First-principles data

Task: estimate the GW (G₀W₀@PBE) result for delafossite CuAlO2 (space group R-3m).
Answer: computed band gap 2.93 eV

Task: estimate the r2SCAN result for Ta2C (space group P-31m).
Answer: computed band gap 0.00 eV
In the lab, Ta2C (hexagonal L'3 type, P63/mmc) shows a band gap of 0 eV (a metal, no gap).

Task: estimate the r2SCAN+rVV10 result for beta-niobium subnitride.
Answer: computed band gap 0.00 eV
In experiments on Nb2N (phase not stated), the band gap is 0 eV (a metal, no gap).

Q: What does rev-vdW-DF2 give for ordered Ge0.5Si0.5C (space group #160)?
A: The computed band gap is 1.09 eV.

Q: What does PBEsol give for WSiC2 (space group #160) (+0.75% uniaxial strain parallel to [0001])?
A: The computed band gap is 0.00 eV.

Task: estimate the r2SCANh result for Al4As3Sb (space group R3m).
Answer: computed band gap 1.49 eV

Q: What does B3PW91 give for Al4Te2SeS (space group P3m1) (-1.5% biaxial strain in the (0001) plane)?
A: The computed band gap is 1.82 eV.

Task: estimate the GW (G₀W₀@PBE) result for ordered W0.75Mo0.25S2 (space group #25) (biaxially strained by -3.6% in the (010) plane, cell otherwise fixed).
Answer: computed band gap 1.23 eV
Experimentally, W0.75Mo0.25S2 (alloy, P63/mmc) has an optical gap of 1.9 eV (1 layer, reflectance contrast at room temperature).

Q: What does HSE06 give for ZrSSe (space group P3m1)?
A: The computed band gap is 1.05 eV.
In the lab, ZrSSe (alloy, P-3m1) shows a band gap of 1.32 eV (optical absorption).

Q: What does HSE06@PBE give for trigonal elemental selenium (space group #154) (-1.6% (0001) biaxial strain)?
A: The computed band gap is 0.84 eV.
Experiment gives unstrained Se (hexagonal, P3121) a band gap of 1.74 eV (300 K, direct).

Q: What does GW (G₀W₀@PBE) give for CsPbI3 (space group Pm-3m)?
A: The computed band gap is 1.90 eV.

Task: estimate the LDA result for CdI2-type magnesium diiodide (+2.4% (0001) biaxial strain).
Answer: computed band gap 3.14 eV

Q: What does PBE0 give for alpha-PbO2-type tin(IV) oxide (space group #60)?
A: The computed band gap is 3.82 eV.
Experiment gives SnO2 (Pbcn) a band gap of 3.74 eV (film, optical transmission).

Q: What does PBE0@PBE give for In2O3 (space group P3121) (-1% biaxial strain in the (11-20) plane)?
A: The computed band gap is 2.23 eV.
Experiment gives unstrained In2O3 (cubic bixbyite, Ia-3) a band gap of 2.7 eV (single crystal, photoemission).

Task: estimate the PW91 result for a sheet of W2Se3S.
Answer: computed band gap 1.59 eV

Task: estimate the PBEsol result for Pb2HfTiO6 (space group P4/mmm) (at 10 GPa).
Answer: computed band gap 1.57 eV